Computed values

Calculations on aluminum tantalate (space group #13) with r²SCAN yield a calculated VBM–CBM gap of 4.23 eV. Calculations on AcGaGe (space group P3m1) with r²SCAN yield a calculated VBM–CBM gap of 0.00 eV. Calculations on BaLuCu₄(0001) (space group #191) (alternative termination) with r²SCAN yield a surface energy γ of 0.92 J/m^2. With our DFT code (r²SCAN), we obtain for 10^20.6 cm⁻³ Nb-doped WSe₂ from growth at 1000 °C and anion share 0.3 (remark: an upper limit) a log10 of the compensating charge concentration in cm⁻³ of 12. With r²SCAN, we obtain for Os₂AuAl₃ (space group #123) an average volume per atom of 14.2 Å³/atom. Calculations on Ba₅Nb₂O₁₀ (space group #5) with r²SCAN yield an average volume per atom of 16.5 Å³/atom. Calculations on SrBiO₂Cl (space group #63) with r²SCAN+rVV10 yield a separation ΔE between the top valence band and the next lower band at the hole band edge of 0.43 eV, a closest approach in energy of the next band to the lowest conduction band in the vicinity of the CBM of 0.55 eV and a minimum splitting between the top two valence bands near the VBM of 0.34 eV. With rev-vdW-DF2, we obtain for tetragonal lithium metaborate a calculated density of 2.86 g cm⁻³ and a signed distance to the hull of all other phases (positive above) of -31 meV/atom. As measured, LiBO2 (phase not stated) has a density of 2.18 g/cm³ (298 K, monoclinic). With HSE, we obtain for BaSeS (space group P-1) a calculated VBM–CBM gap of 1.64 eV. Calculations on TmPdAs (space group #62) with r²SCAN yield an average volume per atom of 18.5 Å³/atom. Calculations on 10^17.45 cm⁻³ As-doped ZnTe from growth at 700 °C and anion share 0.6 with VASP (PBEsol with hybrid band edges) yield a log₁₀(p/cm⁻³) of 17.36, a thermal ionisation energy of the acceptor of 0.0495 eV, a log10 of the compensating charge concentration in cm⁻³ of 13.24 and a dopant chemical potential relative to saturation of -0.306 eV. With r²SCAN+rVV10, we obtain for Rh4H3 (space group Pm-3m) an average volume per atom of 8.9 Å³/atom. With the study of a defect (r²SCAN, against HSE06's band edges), we obtain for a substitutional phosphorus impurity at the sulfur site in K₂Zn₃S₄ (space group #72) an energy of formation of the defect with the Fermi energy at the gap centre, in the growth limit that favours it of 0.88 eV. Calculations on Heusler Rh₂CuSn(110) (space group #225) with RPBE yield a C adsorption energy (RPBE) of 1.82 eV. Calculations on HoPd₂Si₂ (space group #139) with r²SCAN yield an average volume per atom of 16.8 Å³/atom. Experiment gives it a volume of 17.34 Å³/atom (diffraction). Calculations on ThCu2P2 (space group P-3m1) (face: (0 0 1)) with r²SCAN yield an area fraction of {0001} facets in the Wulff shape of 21 %. Calculations on YCuAs₂ (space group #139) with r²SCAN yield an average volume per atom of 18.7 Å³/atom. As measured, YCuAs2 (P4/nmm) has a volume of 18.67 Å³/atom (293 K, diffraction). With RPBE, we obtain for Pd3Cu/Rh/Pt(111) at +2% strain a centre of gravity of the d band of -1.89 eV. Calculations on SnS, doped with 10^19.6 cm⁻³ Na, grown at 500 °C with anion share 1 with VASP (PBEsol) yield a log₁₀(p/cm⁻³) of 19.82, a decimal logarithm of the solubility in atoms per cubic centimetre of 20.48 and a dopant chemical potential relative to saturation of -0.300 eV. With PET-MAD corrected by r²SCAN+U, by classical dynamics, we obtain for Na₃MoO₄Br (space group #129) (element: Na, temperature: 600, vacancies: 2) (remark: the mean slope of a curved Arrhenius plot) an Arrhenius activation energy of sodium diffusivity with 2% of sodium sites unoccupied from MD simulations using a DFT-corrected machine-learning potential of 0.38 eV. With r²SCAN+rVV10, we obtain for CsS₂ (space group #1) a heat of formation of -0.85 eV per atom. Calculations on O on a 3-fold site next to Sn and La in polar HfO₂ at a relative chemical potential Δμ(O) of −2 eV with HSE yield a first-electron trap depth of 0.963 eV, a vertical excitation energy of the first trapped electron to the conduction band edge of 2.25 eV and a binding energy E_bind of 0.000934 eV. With r²SCAN, we obtain for lithium cyanate (space group #160) an area-weighted mean surface energy from the Wulff construction of 0.22 J/m^2, a relative area of the most exposed facet family in the Wulff construction of 74 %, an ECS flatness of 1, an elongation of the equilibrium morphology of 2.01, a sphericity of the equilibrium crystal shape of 0.78 and an energy of formation of a 5 nm nanocrystal of -1.048 eV per atom. With r²SCAN+rVV10, we obtain for SrCrO4 (space group I41/amd) a heat of formation of -2.57 eV per atom. When SrCrO4 (monoclinic, P21/c) is measured, the formation enthalpy is -1435 kJ/mol. With r²SCAN+rVV10, we obtain for CoRhO₂(OH)₂ (space group #8) (non-spin-polarized) a calculated VBM–CBM gap of 1.40 eV. With r²SCAN, we obtain for Li7Al3O8 (space group P-1) a calculated density of 2.53 g cm⁻³, a signed distance to the hull of all other phases (positive above) of 41 meV/atom and an atomisation energy per atom of 5.08 eV per atom. Calculations on PbFCl-type lanthanum fluoride selenide with r²SCAN+rVV10 yield an average volume per atom of 20.4 Å³/atom. Calculations on LaRuSi (space group #129) with r²SCAN+rVV10 yield a net magnetic moment μ of 0.00 Bohr magnetons per atom. With r²SCAN, we obtain for Ba₂CaBiO₆ (space group #148) a net magnetic moment μ of 0.10 Bohr magnetons per atom. With our DFT code (PBEsol), we obtain for C: diamond with 1 S, 2 Si and 1 H added, and 3 C removed, in charge state −1, structure 7b1e15 a total energy change from the initial state of -7.52 eV. With VASP (PBEsol), we obtain for a Σ5(310) boundary in nickel decorated with boron and hafnium a grain-boundary energy γGB of -1.15 J/m^2, an energy of segregation of -1.53 eV per solute and an embrittlement potency of -0.679 eV per solute. With rev-vdW-DF2, we obtain for alpha-zinc chloride a net magnetic moment μ of 0.00 Bohr magnetons per atom.